Formula, Space group, System, Method, Remark, Result, expt.
orthorhombic NaAlH2, Cmcm, -, evGW0@r2SCAN, -, calculated smallest direct gap 1.997 eV, -
orthorhombic Sr2RuRhFe2Si4, C222, -, DFT-PBEsol, -, volume 16.9 Å³ per atom, -
tetragonal Ba2FeO2F2, I4/mmm, -, r2SCAN+rVV10, -, formation energy -3.00 eV per atom, -
Ga3AlPAs3, Amm2, -, TASK, -, calculated band gap 2.01 eV, -
orthorhombic MgPd5, Cmmm, under 1.5 GPa pressure, DFT (r2SCAN), without LO-TO splitting, highest zone-center phonon 264 cm⁻¹, -
tetragonal Sc2ZnAl, P4/mmm, ε_biax = +1% in the (110) plane, DFT-PBEsol, -, lowest optical phonon at the zone centre (negative if imaginary) 149.6 cm⁻¹, -
monoclinic Ca2SnF8, C2/m, using the Sr2SnF8 cell parameters, hybrid DFT (HSE06), -, mean distance to the nearest neighbour 2.078 Å; mean distance from the Ca site to its 8 nearest neighbours 2.538 Å, -
rhombohedral Y6MoO12, R-3, strained +4.5% in shear between [11-20] and [1-100], v2-sregTM, -, calculated band gap 2.42 eV, -
TaPt2, Cmcm, -, AM05, -, volume 15.7 Å³ per atom, volume 15.90 Å³/atom (diffraction)
monoclinic YPb2SbO6, C2/m, strained +3% in shear between [001] and [010], r2SCANh+SOC, -, energy relative to the unstrained cell 2.701 meV/atom; shear stress 2.027 GPa, -
triclinic SbPO2F6, P-1, -, r2SCAN+D3(BJ), -, lattice constant a 5.463 Å; lattice constant b 7.216 Å; lattice constant c 7.281 Å; density 3.563 g/cm³; mean distance to the nearest neighbour 1.687 Å, -
monoclinic Cu2ZnY2Se5, Cm, -, r2SCAN+SOC, doubtful: it includes the strain energy of another functional's geometry, formation energy -1.12 eV per atom, -
tetragonal Sn4Te5, I4/m, -, hybrid DFT (HSE06), -, elastic constant C33 71.75 GPa; elastic constant C44 7.67 GPa; Poisson's ratio (Hill average) 0.348; longitudinal speed of sound in a polycrystal 2.814 km/s; transverse speed of sound in a polycrystal 1.358 km/s; elastic Debye temperature 142.2 K, -
monoclinic CoNi5, P2/m, -, DFT (r2SCAN), -, magnetic moment 0.93 μB per atom, -
Heusler HfCo2Ga, -, "under uniaxial strain of -3% in the [111] direction, other dimensions fixed", DFT-PBEsol, without LO-TO splitting, highest zone-center phonon 250 cm⁻¹, -
tetragonal Hf3AgCu2, P4/mmm, -, DFT-PBEsol, -, "elastic constant C33 148.4 GPa; elastic constant C44 44.17 GPa; Drude plasma energy (mean over directions) 3.812 eV; Drude plasma energy (in the basal plane) 4.273 eV; Drude plasma energy (along c) 2.658 eV; resistivity times mean free path, ρλ (mean over directions) 10.10 10⁻¹⁶ Ω m²", -
tetragonal TaCu2, I4/mmm, -, hybrid DFT (HSE06), without LO-TO splitting, highest zone-center phonon 219 cm⁻¹, -
HfSeH2, R3m, -1.5% biaxial strain in the (0001) plane, vdW-DF3-opt1, without LO-TO splitting, highest zone-center phonon 1483 cm⁻¹, -
L12 TaCo3, -, -, PET-MAD-S 1.6 (machine-learned potential), -, lowest optical phonon at the zone centre (negative if imaginary) 176.9 cm⁻¹, -
orthorhombic NbTaCo, Imma, -, DFT-PBEsol, without LO-TO splitting, highest zone-center phonon 302 cm⁻¹, -
RbSiH3, P21/m, -, HISS, -, elastic Debye temperature 225.2 K, -
trigonal Zr3TiBi2As2, P3m1, -, DFT (r2SCAN), -, volume 22.3 Å³ per atom, -
Ni2Si, Fm-3m, -, PBEsol+DMFT, -, largest lasting moment of a d shell in the paramagnet 0.067 μB; largest instantaneous moment of a d shell 0.981 μB; mass enhancement of the quasiparticles 1.247, -
LiBaBO3, C2/m, -, hybrid DFT (HSE06), -, electron effective mass 0.61 electron masses, -
monoclinic Na6Ga2As3P, Cm, -, DFT-PBEsol, without LO-TO splitting, highest zone-center phonon 288 cm⁻¹, -
trigonal GaAl2BP4, P3m1, -, hybrid DFT (HSE06), -, formation energy -0.40 eV per atom, -
monoclinic RbAlTe2, C2/c, -, DFT (r2SCAN), -, formation energy -0.97 eV per atom, -
face-centered cubic Ir, -, -0.75% [111] uniaxial strain, DFT-PBEsol, -, calculated band gap 0.00 eV, "unstrained Ir (Fm-3m): band gap 0 eV (a metal, no gap)"
tetragonal CaMgGe, P4/nmm, -, hybrid DFT (HSE06), -, calculated smallest direct gap 0.555 eV; shear modulus (Hill average) 38.54 GPa; Young's modulus (Hill average) 91.44 GPa; elastic constant C11 110.9 GPa; elastic constant C12 6.87 GPa; elastic constant C13 27.96 GPa, -
orthorhombic Mg3ZnCd, Imm2, -, rMS-RPBEl, -, volume 21.4 Å³ per atom, -
orthorhombic TaW2MoSi8, Cmmm, -, DFT-PBEsol, -, elastic Debye temperature 616.2 K, -
trigonal Pt2CuAl3, P-3m1, -, DFT (r2SCAN), -, volume 13.9 Å³ per atom, -